First-principles data

1. Al1 Au2 Ba1 Ga1 (No. 25), 1 + 1 superlattice: DFT (r2SCAN) index of refraction n for 193 nm light 1.113
2. Ca1 I1 Mg1 Sb1, 2D sheet, two layers, turned 180°, I over Ca: DFT (r2SCAN) ionisation energy 5.42 eV
3. Fe1 Li2 Nb2 Pb2 Ru1 (No. 115), 1 + 1 superlattice: DFT-LDA calculated VBM–CBM gap 0.48 eV
4. Co1 Fe1 Ga1 Mn1 (No. 119), 3 + 3 superlattice: DFT (r2SCAN) optical reflectance for 589 nm light 50.50 %, index of refraction n for 589 nm light 3.043, optical extinction coefficient at a wavelength of 589 nm 2.871, index of refraction n for 193 nm light 1.620, optical extinction coefficient at a wavelength of 193 nm 1.823
5. Hf2CoIrNi2Si6 (R3m), 1 + 1 superlattice: DFT (PBEsol) V/N 14.9 Å3/atom
6. Ti4CrMoCo2 (Pmma), 2 + 2 superlattice: DFT (r2SCAN) (remark: doubtful: it includes the strain energy of another functional's geometry) heat of formation -0.18 eV atom⁻¹
7. In2 Ru4 Ta1 W1 (No. 164), 3 + 3 superlattice: DFT (PBEsol) heat of formation -0.09 eV atom⁻¹
8. delafossite copper aluminum oxide (No. 166): hybrid DFT (HSE06) (remark: doubtful) harmonic mean of the directional hole effective masses 2.967 m_0; vs experiment: hole mass = 0.6 m_e (delafossite 3R, single crystal, in the basal plane, 300 K, ARPES)
9. Ni3GaTe2, sheet: DFT-LDA work function φ 4.48 eV
10. Ag1 Au1 Ca4 N2 (No. 38), 1 + 1 superlattice: PET-OMAD-S (machine-learned potential) V/N 19.3 Å3/atom
11. Cr1 Fe1 Ga1 Ru1 (No. 216): DFT (r2SCAN) magnetic moment per atom 0.78 μB per atom
12. As1 Cs1 Zn1 (No. 194): PET-OMAD-S (machine-learned potential) heat of formation -0.42 eV atom⁻¹